{"formula": "Bi2Se", "sg": "P-3m1", "case": "[11-20]–[1-100] shear strain: +1.5%", "xc": "HSE06+D3(BJ)", "calculated energy band gap [eV]": 0.0}
{"formula": "SnSr3Te4", "sg": "Pmm2", "case": "+1% uniaxial deformation along [001]", "xc": "DFT (PBEsol)", "calculated energy band gap [eV]": 0.9}
{"formula": "WZ AlAs", "case": "-2% uniaxial deformation along [0001]", "xc": "PBEsol+D3", "calculated energy band gap [eV]": 1.6, "lab value": "unstrained AlAs (F-43m): band gap 2.16 eV"}
{"formula": "C8H2Cl4O4", "sg": "C2/m", "case": "under 1.5 GPa pressure", "xc": "DFT-LDA", "calculated energy band gap [eV]": 3.2}
{"formula": "Ga5N2P3", "sg": "R3m", "xc": "HSE06 hybrid DFT", "calculated energy band gap [eV]": 0.0}
{"formula": "Ga4NP2As", "sg": "Pmm2", "case": "using the Al4NP2As cell parameters", "xc": "HSE06 hybrid DFT", "calculated energy band gap [eV]": 1.1}
{"formula": "IrRbF6", "sg": "R-3m", "xc": "r2SCAN meta-GGA", "calculated energy band gap [eV]": 0.3}
{"formula": "CdBr3", "sg": "C2", "xc": "HSE06 hybrid DFT", "calculated energy band gap [eV]": 3.4}
{"formula": "Ge2Sn2TeSSe2", "sg": "Cm", "case": "under 2 GPa pressure", "xc": "HSE06 hybrid DFT", "calculated energy band gap [eV]": 0.6}
{"formula": "cubic Na3SbSe4", "sg": "I-43m", "case": "under 6 GPa pressure", "xc": "GW (G0W0@PBE)", "calculated energy band gap [eV]": 1.7}
{"formula": "InGaS2", "sg": "R-3m", "xc": "HSE06 hybrid DFT", "calculated energy band gap [eV]": 0.2}
{"formula": "Heusler SnCuNi2", "case": "+1.5% uniaxial deformation along [001]", "xc": "r2SCAN meta-GGA", "calculated energy band gap [eV]": 0.0}